DFT results

TmPO4 (space group I41/amd) | r2SCAN | lattice parameter along the a axis: 6.803 angstrom | c-axis lattice parameter: 5.947 angstrom; vs lab value: a = 6.822, c = 5.98 Å (zircon, powder XRD)
La4 Ni3 O10 (space group Cmce) | HSE06+D3 | lattice parameter along the a axis: 5.353 angstrom | b: 27.558 angstrom | c-axis lattice parameter: 5.449 angstrom; vs lab value: a = 5.413, b = 27.96, c = 5.462 Å (diffraction, on the paper's own axes)
Ni1 O6 Ta2 (space group P42/mnm) | PBE | lattice parameter along the a axis: 4.783 angstrom | c-axis lattice parameter: 9.107 angstrom; vs lab value: a = 4.722, c = 9.15 Å (tri-rutile, powder, diffraction)
ScPd (space group Pm-3m) | BEEF-vdW | lattice parameter along the a axis: 3.329 angstrom; vs lab value: a = 3.282 Å (CsCl type)
Mn1 P1 Se3 (space group R-3) | optB88-vdW | lattice parameter along the a axis: 6.393 angstrom | c-axis lattice parameter: 19.960 angstrom; vs lab value: a = 6.387, c = 19.996 Å (rhombohedral layered van der Waals, hexagonal setting, diffraction)
Mn1 O4 W1 (space group P2/c) | PBE+U | lattice parameter along the a axis: 4.895 angstrom | b: 5.866 angstrom | c-axis lattice parameter: 5.059 angstrom | crystallographic angle β: 91.27 °; vs lab value: a = 4.823, b = 5.753, c = 4.992 Å (monoclinic wolframite, 1.5 K, diffraction, on the paper's own axes)
ferroelectric Sn2P2S6 | revPBE (remark: it relaxed far from the starting structure) | lattice parameter along the a axis: 6.814 angstrom | b: 9.725 angstrom | c-axis lattice parameter: 14.243 angstrom | crystallographic angle β: 124.70 °; vs lab value: a = 9.378, b = 7.488, c = 6.513 Å (ferroelectric monoclinic Pn, Pn setting, x-ray diffraction, on the paper's own axes)
tetragonal LaOCl (space group P4/nmm) | PBE | lattice parameter along the a axis: 4.133 angstrom | c-axis lattice parameter: 6.993 angstrom; vs lab value: a = 4.12, c = 6.883 Å (293 K, diffraction)
rocksalt YS | rVV10 | lattice parameter along the a axis: 5.571 angstrom; vs lab value: a = 5.5 Å (NaCl structure)
CaTi2O4-type MgCr2O4 | r2SCAN | lattice parameter along the a axis: 2.842 angstrom | b: 9.485 angstrom | c-axis lattice parameter: 9.674 angstrom; vs lab value: a = 2.851, b = 9.489, c = 9.679 Å (powder, X-ray diffraction, on the paper's own axes)
Pr1 Pt2 (space group Fd-3m) | PBE0 | lattice parameter along the a axis: 7.772 angstrom; vs lab value: a = 7.711 Å (MgCu2 type)
Ba1 H2 (space group Pnma) | B3LYP | lattice parameter along the a axis: 6.936 angstrom | b: 4.172 angstrom | c-axis lattice parameter: 7.952 angstrom; vs lab value: a = 6.792, b = 4.168, c = 7.858 Å (diffraction, on the paper's own axes)
Cd1 Cs1 Gd1 Se3 (space group Cmcm) | optB86b-vdW | lattice parameter along the a axis: 4.285 angstrom | b: 15.783 angstrom | c-axis lattice parameter: 11.129 angstrom; vs lab value: a = 4.278, b = 15.832, c = 11.155 Å (153 K, diffraction, on the paper's own axes)
Au1 Ge1 Y1 (space group P63mc) | r²SCAN+rVV10 | lattice parameter along the a axis: 4.412 angstrom | c-axis lattice parameter: 7.349 angstrom; vs lab value: a = 4.406, c = 7.301 Å (single crystal, 295 K, single-crystal X-ray diffraction)
C15 YRh2 | LDA | lattice parameter along the a axis: 7.382 angstrom; vs lab value: a = 7.459 Å (diffraction)
La1 O4 P1 (space group P21/c) | LAK | lattice parameter along the a axis: 6.558 angstrom | b: 7.139 angstrom | c-axis lattice parameter: 8.352 angstrom | crystallographic angle β: 126.46 °; vs lab value: a = 6.839, b = 7.075, c = 6.508 Å (monazite, P21/n setting, powder XRD, on the paper's own axes)
In2 S5 Zn2 (space group R3m) | PBE | lattice parameter along the a axis: 3.919 angstrom | c-axis lattice parameter: 46.352 angstrom; vs lab value: a = 3.85, c = 46.27 Å (diffraction)
Ba1 Cu1 O5 Y2 (space group Pnma) | r²SCAN+D4 | lattice parameter along the a axis: 12.133 angstrom | b: 5.649 angstrom | c-axis lattice parameter: 7.132 angstrom; vs lab value: a = 12.179, b = 5.659, c = 7.133 Å (diffraction, on the paper's own axes)
Co1 Ga2 O4 (space group Imma) | HSEsol | lattice parameter along the a axis: 5.737 angstrom | b: 5.876 angstrom | c-axis lattice parameter: 8.282 angstrom
Cs1 Lu7 Se11 (space group Cmce) | r²SCAN+D4 | lattice parameter along the a axis: 15.867 angstrom | b: 13.844 angstrom | c-axis lattice parameter: 19.502 angstrom; vs lab value: a = 15.849, b = 13.858, c = 19.509 Å (293 K, diffraction, on the paper's own axes)
B20 PdGa | r²SCAN+D4 | lattice parameter along the a axis: 4.887 angstrom; vs lab value: a = 4.897 Å (295 K, Guinier powder X-ray diffraction)
Ba4 O10 Ru3 (space group Cmce) | vdW-DF2 | lattice parameter along the a axis: 5.943 angstrom | b: 13.584 angstrom | c-axis lattice parameter: 13.496 angstrom; vs lab value: a = 5.767, b = 13.245, c = 13.064 Å (10 K, neutron powder diffraction, on the paper's own axes)
Ag1 Ge1 Yb1 (space group P-62m) | rev-vdW-DF2 | lattice parameter along the a axis: 7.099 angstrom | c-axis lattice parameter: 4.233 angstrom; vs lab value: a = 7.05, c = 4.14 Å (ZrNiAl type, 298 K)
B4 La1 (space group P4/mbm) | rev-vdW-DF2 | lattice parameter along the a axis: 7.295 angstrom | c-axis lattice parameter: 4.172 angstrom; vs lab value: a = 7.3, c = 4.17 Å (ThB4 type)